Calculated properties

DFT-PBEsol run on trigonal TaSi2C3 (#156), +3% strain applied along the [0001] axis finished: volume = 11.8 Å³/atom
MACE-MPA-0 (machine-learned potential) run on L12 NbIr3 finished: formation energy = -0.59 eV/atom
DFT-HSE06 run on trigonal barium strontium zirconium oxide (BaSr2Zr3O9) (#164), lattice parameters set to BaSr2Ti3O9 values finished: theoretical smallest direct gap = 5.248 eV
DFT-PBE run on γ-TiAl finished: density of states within about 0.2 eV of the Fermi level = 0.905 states/eV per atom, mean Fermi velocity = 3.700 10⁵ m/s
DFT-r2SCAN run on trigonal tantalum niobium vanadium nitride (Ta3Nb2VN6) (#143) finished: density of states within about 0.4 eV of the Fermi level = 0.137 states/eV per atom
MACE-MPA-0 (machine-learned potential) run on tetragonal strontium lead titanium oxide (SrPbTi2O6) (#107) (remark: without LO-TO splitting) finished: highest zone-center phonon = 793 cm-1
DFT-PBE run on CuO (P42/mmc), -1.5% biaxial strain in the (001) plane finished: volume = 11.0 Å³/atom [experiment: unstrained CuO (C2/c): volume 10.13 Å³/atom (diffraction)]
MACE-MPA-0 (machine-learned potential) run on Bi2O2Se (I4/mmm), -0.8% biaxial strain in the (001) plane finished: energy relative to the unstrained cell = 1.412 meV/atom, mean in-plane stress, positive in tension = -1.488 GPa
PBE+D3(BJ) run on trigonal lead titanium nitride (PbTiN2) (#156) (remark: without LO-TO splitting) finished: highest zone-center phonon = 759 cm-1
PET-OMat-S (machine-learned potential) run on indium selenide (InSe), nanosheet, biaxial strain ε∥ = +1% finished: energy relative to the unstrained cell = 1.115 meV/atom, mean in-plane stress, positive in tension = 0.303 N/m
DFT-HSE06 run on ScBN2 (P3m1) finished: theoretical smallest direct gap = 3.328 eV
DFT-PBE run on monoclinic indium gallium aluminum antimonide (In2GaAlSb4) (#8) finished: lowest optical phonon at the zone centre (negative if imaginary) = 34.81 cm⁻¹
LAK run on cubic Ca3NCl3 (#221), at 2 GPa finished: theoretical band gap = 1.75 eV
DFT (LDA) run on orthorhombic Hf2ZrCN2 (#44) finished: theoretical band gap = 0.00 eV
DFT-PBEsol run on orthorhombic GeSiO4 (#65), (100) plane strained biaxially by +2% finished: static dielectric constant = 14.3
DFT-PBEsol run on trigonal In3Al3P5As (#156) (remark: doubtful) finished: electron effective mass = 0.16 m_e
DFT-PBEsol run on hexagonal diamond Si, -1% strain applied along the [1-100] axis finished: mean transverse strain = 0.202 %
MACE-MPA-0+D3(BJ) (machine-learned potential) run on orthorhombic W2S3Te (#44), (010) plane strained biaxially by -1.2% finished: volume = 19.3 Å³/atom
SevenNet-l3i5 (machine-learned potential) run on tetragonal Hf-Nb-Ni compound HfNbNi2 (#123) finished: shear modulus (Hill average) = 27.85 GPa, Young's modulus (Hill average) = 79.28 GPa, elastic constant C11 = 190.6 GPa, elastic constant C12 = 149.5 GPa, elastic constant C13 = 164.5 GPa, elastic constant C33 = 233.3 GPa
PET-OMat-S (machine-learned potential) run on In5GaP6 (P31m) finished: elastic constant C44 = 28.95 GPa
DFT (LDA) run on hexagonal niobium phosphide (NbP) (#194), atoms initially in the NiAs-type arrangement finished: theoretical band gap = 0.00 eV [experiment: NbP (I41md): band gap 0 eV (a metal, no gap)]
MACE-MPA-0 (machine-learned potential) run on monoclinic hafnium cobalt platinum silicide (Hf2CoPtSi4) (#6) (remark: doubtful: it relaxed to a cell whose proportions differ from the given one's by over 8%; without LO-TO splitting) finished: highest zone-center phonon = 320 cm-1
DFT-r2SCAN run on monoclinic tin lead oxide (SnPbO2) (#8) finished: electron effective mass = 0.34 m_e
DFT-HSE06 run on NaInW2O8 (P2), on the lattice of CuInW2O8 finished: theoretical smallest direct gap = 4.649 eV